First-principles data

Measurements on CdTe (P63mc) find a band gap of 1.47 eV (film, UV-Vis absorption). At the PBEsol+D3(BJ) level, hexagonal CdTe shows a computed smallest valence-to-conduction band gap at the same k-point of 0.901 eV.
According to HSE06, Rb2TaSI5 (I4mm) has a computed smallest valence-to-conduction band gap at the same k-point of 1.851 eV.
At the HISS+SOC level, AlGeP (P3m1, No. 156) (on the lattice of AlSiP) shows a computed smallest valence-to-conduction band gap at the same k-point of 2.260 eV.
In experiments on unstrained KSbS2 (C2/c), the band gap is 1.67 eV (polycrystal, 300 K, database entry flagged as not calculated). At the r2SCAN level, KSbS2 (C2/c, No. 15) (-1.5% uniaxial strain along [010]) shows a computed smallest valence-to-conduction band gap at the same k-point of 1.888 eV.
According to PBEsol, Ge7S5SeTe (R3m, No. 160) has a computed smallest valence-to-conduction band gap at the same k-point of 0.292 eV.
At the HISS level, Cu2CdSnSSe3 (Cm, No. 8) shows a computed smallest valence-to-conduction band gap at the same k-point of 1.350 eV.
According to PBEsol0, ordered Ge0.125Si0.875 (P-4m2, No. 115) (+4.5% biaxial strain in the (001) plane) (remark: doubtful) has a computed smallest valence-to-conduction band gap at the same k-point of 1.204 eV.
At the HSE06 level, α-KHF2 (I4/mcm, No. 140) shows a computed smallest valence-to-conduction band gap at the same k-point of 9.396 eV.
Experimentally, SrSe (Fm-3m) has a smallest direct gap of 4.47 eV (single crystal, optical spectra). At the HSE06 level, SrSe (P63/mmc) shows a computed smallest valence-to-conduction band gap at the same k-point of 3.457 eV.
When unstrained SiC (cubic, F-43m) is measured, the smallest direct gap is 6.0 eV (300 K). According to PBEsol, 2H-SiC (+4.5% shear strain between [1-100] and [0001]) has a computed smallest valence-to-conduction band gap at the same k-point of 3.846 eV.
At the LDA level, Bi4As2Se3 (P-3m1, No. 164) (-2% uniaxial strain along [1-100]) shows a computed smallest valence-to-conduction band gap at the same k-point of 0.361 eV.
At the HSE06 level, MoGe2 (Fddd, No. 70) (remark: doubtful) shows a computed smallest valence-to-conduction band gap at the same k-point of 0.875 eV.
At the HSE06 level, Al2BAs3 (P3m1, No. 156) (+2% biaxial strain in the (0001) plane) shows a computed smallest valence-to-conduction band gap at the same k-point of 1.021 eV.
According to TPSSh, RbNaNb2O6 (Pm, No. 6) (remark: doubtful: the cell's symmetry or starting geometry may have kept it from a lower structure) has a computed smallest valence-to-conduction band gap at the same k-point of 3.012 eV.
According to r²SCANh, Ga5AlAs2Sb4 (P3m1, No. 156) has a computed smallest valence-to-conduction band gap at the same k-point of 0.424 eV.
According to r2SCAN, ordered In0.5Al0.5S (P-1, No. 2) has a computed smallest valence-to-conduction band gap at the same k-point of 0.878 eV.
At the LAK level, In2Al2N3P (Cm) shows a computed smallest valence-to-conduction band gap at the same k-point of 0.478 eV.
According to HSE06, BaAg2SiSe4 (I-42m, No. 121) (+1.5% biaxial strain in the (001) plane) has a computed smallest valence-to-conduction band gap at the same k-point of 1.944 eV, an energy difference ΔE with respect to the unstrained lattice of 2.659 meV per atom and a mean in-plane stress σ∥ (positive = tensile) of 1.081 GPa.
At the LDA level, InAl2AsP2 (P3m1, No. 156) shows a computed smallest valence-to-conduction band gap at the same k-point of 1.622 eV.
At the HSE06 level, RbMgInF4 (I4mm) shows a computed smallest valence-to-conduction band gap at the same k-point of 4.140 eV.
At the GW (G0W0 from HSE06) level, GaAl5SbAs5 (P3m1, No. 156) (-3% biaxial strain in the (0001) plane) shows a computed smallest valence-to-conduction band gap at the same k-point of 1.538 eV.
According to B3LYP, Ca2AuSb (Fm-3m) has a computed smallest valence-to-conduction band gap at the same k-point of 0.925 eV.
According to HSE06, Pb2ZnSnSe4 (R-3m, No. 166) has a computed smallest valence-to-conduction band gap at the same k-point of 0.357 eV.
At the B3LYP level, ordered Hg0.6Zn0.4Te (Imm2, No. 44) shows a computed smallest valence-to-conduction band gap at the same k-point of 0.860 eV.